Computed values

* tetragonal Bi1 Ca4 I5 [I4/mmm]: PET-OMAD-S+D3(BJ) (machine-learned potential) volume 37.8 A^3/atom
* trigonal Cd5 Hg1 Se5 Te1 [P3m1]: DFT (PBEsol) volume 29.3 A^3/atom
* In5AlP2As4 [Pm]: PET-MAD-S 1.6 (machine-learned potential) volume 26.5 A^3/atom
* monoclinic Al2 In1 N6 Sc2 Y1 [C2], +0.8% uniaxial strain along [010]: PET-OMAD-S (machine-learned potential) volume 11.1 A^3/atom
* trigonal Al1 In1 N2 [P3m1], -3% uniaxial strain along [0001]: MACE-MPA-0 (machine-learned potential) volume 13.1 A^3/atom
* InGe2NbO6 [P4/mmm]: SevenNet-0 (machine-learned potential) volume 13.8 A^3/atom
* Ga2AsBi [P-4m2], -1.5% biaxial strain in the (110) plane: DFT (PBE) volume 28.0 A^3/atom
* CrTi6C4Al [P-6m2], +0.5% biaxial strain in the (0001) plane: DFT (PBE) volume 12.6 A^3/atom
* Ir2RhNiAl4 [P4mm], +0.75% biaxial strain in the (001) plane: SevenNet-0 (machine-learned potential) volume 13.3 A^3/atom
* trigonal Al2 Ca1 Si2 [P-3m1], +1% biaxial strain in the (0001) plane: DFT (r2SCAN) volume 21.4 A^3/atom; vs expt.: unstrained Al2 Ca1 Si2 (P-3m1): volume 21.11 Å³/atom (diffraction)
* monoclinic Ge1 Mo1 Si5 W2 [Cm], -3% uniaxial strain along [010]: SevenNet-l3i5 (machine-learned potential) volume 13.8 A^3/atom
* orthorhombic Al1 Co1 Cu1 [Imma], at 4 GPa: DFT (PBEsol) volume 11.9 A^3/atom
* trigonal As1 Cd2 Cl1 [P3m1], +1% uniaxial strain along [0001]: PW91 volume 31.2 A^3/atom
* rhombohedral In2 N5 Sc2 Y1 [R-3m], -2% uniaxial strain along [1-100]: MACE-MPA-0+D3(BJ) (machine-learned potential) volume 12.3 A^3/atom
* cubic CsGeCl3 [Pm-3m]: AM05 volume 29.5 A^3/atom
* I-AuBr [I41/amd]: PBE+D3(BJ) volume 28.0 A^3/atom; vs expt.: volume 27.85 Å³/atom (diffraction)
* orthorhombic C1 Ni2 S1 W2 [Pmn2_1]: DFT (PBE) volume 12.1 A^3/atom
* tetragonal Mo1 O6 W1 [P4/mmm], at 3 GPa: PET-OMat-S (machine-learned potential) volume 13.9 A^3/atom
* monoclinic Ge1 Mg1 N4 Pb2 [C2]: optB88-vdW volume 16.2 A^3/atom
* ScInN2 [C2/m], +0.5% biaxial strain in the (001) plane: PET-MAD-S 1.6 (machine-learned potential) volume 12.0 A^3/atom
* SrPbSiGeO6 [Pmmm], +1.5% biaxial strain in the (001) plane: DFT (PBEsol) volume 10.8 A^3/atom
* orthorhombic Cd5 Ga3 [Pmmm], +1% biaxial strain in the (010) plane: DFT (PBEsol) volume 20.3 A^3/atom
* monoclinic C4 Ge1 Si5 [Cm], +1.6% biaxial strain in the (001) plane: PET-OMAD-S (machine-learned potential) volume 12.2 A^3/atom
* tetragonal Al1 Fe1 La2 O6 [P4/mmm], at 3 GPa: DFT (PBEsol) volume 10.7 A^3/atom
* cubic Pb1 S2 Sn1 [Fd-3m]: DFT (PBEsol) volume 24.6 A^3/atom
* orthorhombic Fe1 O6 Ru1 Sb2 [Pmm2]: SevenNet-l3i5 (machine-learned potential) (remark: doubtful: it relaxed to a cell whose proportions differ from the given one's by over 8%) volume 14.6 A^3/atom
* monoclinic Bi2 Nb1 Ta1 [Pc]: DFT (PBEsol) volume 22.4 A^3/atom
* monoclinic As2 Ga1 Hg1 Zn1 [P2/m]: DFT (PBE) volume 22.2 A^3/atom
* diamond-cubic Ge: DFT (PBE) volume 24.0 A^3/atom; vs expt.: volume 22.63 Å³/atom (diffraction)
* CdZnGa4O8 [C2/m], +1% biaxial strain in the (001) plane: DFT (PBE) volume 11.5 A^3/atom
* hexagonal Mn1 Te1 [P6_3/mmc], +1.2% biaxial strain in the (0001) plane: PET-OMat-S (machine-learned potential) (remark: doubtful: it relaxed to a cell whose proportions differ from the given one's by over 8%) volume 23.6 A^3/atom; vs expt.: unstrained Mn1 Te1 (Fm-3m): volume 26.73 Å³/atom (diffraction)
* monoclinic Mg1 Se4 Sn1 Zn1 [C2/m]: SevenNet-0 (machine-learned potential) volume 25.3 A^3/atom